Formula; Symmetry; Case; Theory; Remark; Result; lab value
ordered Al0.25In0.75Sb; No. 215; -; LDA; -; energy of mixing from InSb and AlSb in the F-43m structure 4.816 meV/atom; -
MnSb2F12; No. 2; -; HSE06; -; net moment 0.33 μB per atom; -
Bi2O2Se; No. 139; neutral O monovacancy, 25-atom cell, μ_i = μ_i(pure element); PBE; -; defect formation energy 3.08 eV; -
ordered AlP0.5Sb0.5 (11-20); No. 156; 4.1 Å thick layer; PBE+D3(BJ); -; ionization potential 5.48 eV; -
tetragonal AgInS2 (110); -; 6.3 Å thick layer; HSE06@PBE; -; ionization potential 6.65 eV; -
SnGe2ZnO4; No. 25; -; rVV10; -; "density 4.939 g/cm³; mean distance to the nearest neighbour 2.072 Å; lattice constant a 3.529 Å; lattice constant b 8.092 Å; lattice constant c 4.631 Å; mean distance from Sn to its 4 nearest neighbours 2.272 Å"; -
TeSe (100); No. 5; 22.0 Å thick layer; PBEsol; -; ionization potential 5.33 eV; -
Si2CGe (110); No. 122; 7.0 Å thick layer; r2SCAN; -; surface energy 1.65 J/m²; -
CrBr2Cl; -; 2D form; PBEsol; -; ionization potential 6.17 eV; -
ordered In0.5Ga0.5P; No. 8; -; PBE; -; energy of formation -0.31 eV per atom; -
HfSeTe; -; Sb dopant on a Se site in a sheet, 25% Sb substitution; PBEsol; doubtful; work function 5.24 eV; -
RhCoPt2 (010); No. 12; 5.4 Å thick layer; PBEsol; -; "mean distance to the nearest neighbour 2.514 Å; distance between the film's outermost nuclei 3.925 Å; shortest distance between two atoms 2.439 Å"; -
Sn2GeSeTe2 (11-20); No. 156; 4.3 Å thick layer; PBEsol; -; electron affinity 3.88 eV; -
InBeN (001); No. 64; 10.1 Å thick layer; r2SCAN; -; work function 4.38 eV; -
Al2GaB3N3P3 (10-10); No. 157; 4.8 Å thick layer; PBE+D3(BJ); -; theoretical smallest direct gap 1.619 eV; -
rhombohedral Sb2Se3; -; 2D form, 3L; rev-vdW-DF2; -; ionization potential 5.30 eV; Sb2Se3 (orthorhombic, Pbnm setting, Pnma): ionisation energy = 5.13 eV ((100) face, XPS valence band edge and secondary electron cut-off)
Ca2PbO4; Pbam; neutral Pb vacancy, 28-atom cell; r2SCAN; -; "mean outward shift of the defect site's first shell of neighbours 0.262 Å; largest shift of a host atom 0.333 Å"; -
WSSe; -; 2D form; LDA; doubtful; electron affinity 3.66 eV; -
L10 PdPt (101); No. 123; 11.2 Å thick layer; LDA; -; density of states within about 0.2 eV of the Fermi level 1.954 states/eV per atom; -
MoTe2; -; neutral Mo monovacancy in a sheet, 36-atom supercell, Te-rich conditions; PET-OMat-S (machine-learned potential); -; defect formation energy 2.21 eV; -
ordered Ba0.5Sr0.5TiO3; No. 8; neutral Ti monovacancy (site 1 of 2), 30-atom cell, μ_i = μ_i(pure element); PBEsol; doubtful: it includes the strain energy of another functional's geometry; defect formation energy 15.13 eV; -
ordered GaP0.5Sb0.5; No. 115; neutral Ga-on-P antisite, 32-atom cell, μ_i = μ_i(pure element); PET-OMat-S (machine-learned potential); -; defect formation energy 1.36 eV; -
TiTaCN; No. 160; -; r2SCAN; -; density of states within about 0.4 eV of the Fermi level 0.319 states/eV per atom; -
vacancy-ordered double perovskite Cs2SnCl6; Fm-3m; (111) surface, 18.6 Å film; PBEsol+D3(BJ); -; electron affinity 4.02 eV; -